Task: estimate the vdW-DF3-opt1 result for Sc₄BiS₃ (Pmmm).
Answer: computed bandgap 0.00 eV

Task: estimate the HSE06+D3 result for osmium(VIII) oxide (OsO₄) (I-42m) (at 2 gigapascals).
Answer: computed bandgap 4.38 eV

Q: What does HSEsol give for PbCoS₂ (P4/nmm) (nonmagnetic calculation)?
A: The computed bandgap is 0.00 eV.

Q: What does PBEsol give for TiIr₂Ga (I4/mmm) (ε_[001] = -2%, uniaxial)?
A: The computed bandgap is 0.00 eV.

Task: estimate the HSE12s result for Co2B (I4/mcm) (at 5 GPa) (remark: doubtful: the cell isn't fully relaxed).
Answer: computed bandgap 0.00 eV
Measurements on Co2B (I4/mcm) at ambient pressure find a band gap of 0 eV (a metal, no gap).

Q: What does r2SCAN0 give for SnW2O8 (P-3m1)?
A: The computed bandgap is 6.90 eV.

Task: estimate the HISS result for SrNi₂Ga₂ (P4/nmm).
Answer: computed bandgap 0.00 eV

Q: What does HSE06 give for bismuth orthoniobate (BiNbO₄) (C2/c) (ε_biax = -1.5% in the (010) plane)?
A: The computed bandgap is 3.70 eV.
In experiments on BiNbO4 (Pnna), the optical gap is 3.08 eV (at an unstated temperature, by diffuse reflectance, on a polycrystal).

Task: estimate the sX-LDA result for Zr₃TiSe₈ (Cmmm).
Answer: computed bandgap 0.19 eV

Task: estimate the HSE06 result for YMn2B2 (I4/mmm).
Answer: computed bandgap 0.00 eV

Task: estimate the LAK result for Ti₂NbSb (Ama2) ((001) biaxial strain, ε∥ = -2.25%, ε⊥ = 0).
Answer: computed bandgap 0.00 eV

Task: estimate the HSE06 result for Ge₂PbCl₇F (Cm) (fixed Ge₂SnCl₇F cell).
Answer: computed bandgap 2.95 eV

Q: What does N12 give for CdSn₃S₄ (R-3m) (fixed CdSn₃Se₄ cell)?
A: The computed bandgap is 0.42 eV.

Q: What does PBEsol+DMFT give for Co₃Ni₅Ge₄ (P3m1)?
A: The computed bandgap is 0.00 eV.

Q: What does PBEsol+DMFT give for LaRuMnSi₂ (C2)?
A: The computed bandgap is 0.00 eV.

Q: What does PBEsol give for TiCo₅Al₄ (P4/mmm)?
A: The computed bandgap is 0.00 eV.

Q: What does MS-PBEl give for Pd₂PtNi₃ (R-3m) (fixed Co₂PtNi₃ cell)?
A: The computed bandgap is 0.00 eV.

Task: estimate the HISS result for SnReS₄ (C2/m) (at 6 gigapascals).
Answer: computed bandgap 0.00 eV

Q: What does rVV10 give for C₂H₂N₂S₂ (Pbca)?
A: The computed bandgap is 2.64 eV.

Task: estimate the HISS result for Ba2P2O5 (P4/mmm) (on the lattice of Ba2V2O5).
Answer: computed bandgap 0.00 eV

Q: What does rev-vdW-DF2 give for TeSeO₄ (C2)?
A: The computed bandgap is 2.08 eV.

Task: estimate the r2SCAN result for calcium dioxide (CaO₂) (I4/mmm) (at 12 gigapascals).
Answer: computed bandgap 3.50 eV

Task: estimate the HISS result for U2RhIn8 (P4/mmm) (remark: not the ground state).
Answer: computed bandgap 0.00 eV
Experimentally, U2RhIn8 (P4/mmm) has a band gap of 0 eV (a metal, no gap).

Q: What does r2SCAN give for NbFe₃ (Pm-3m) (fixed VFe₃ cell)?
A: The computed bandgap is 0.00 eV.

Task: estimate the HSE06 result for MgZn₆Te₇ (R3m).
Answer: computed bandgap 2.26 eV

Q: What does PBEsol+DMFT give for Ti₂Al₃ (I4/mmm)?
A: The computed bandgap is 0.00 eV.

Q: What does PBEsol give for Au₂Cu₃NiSn₂ (Amm2)?
A: The computed bandgap is 0.00 eV.

Task: estimate the HSEsol result for Ti4InN2S (P-6m2) (+2.4% biaxial strain in the (11-20) plane).
Answer: computed bandgap 0.00 eV

Task: estimate the r2SCAN result for CrBiS₂ (R-3m).
Answer: computed bandgap 0.00 eV

Q: What does OFR2 give for Ti₄Ru₅Al (P4/mmm) (ε_[100] = +2.4%, uniaxial)?
A: The computed bandgap is 0.00 eV.

Q: What does DD-RSH-CAM give for NaGaAsH (P6₃mc)?
A: The computed bandgap is 2.30 eV.

Task: estimate the HSE06 result for Lu2SnTe (I-42d).
Answer: computed bandgap 0.76 eV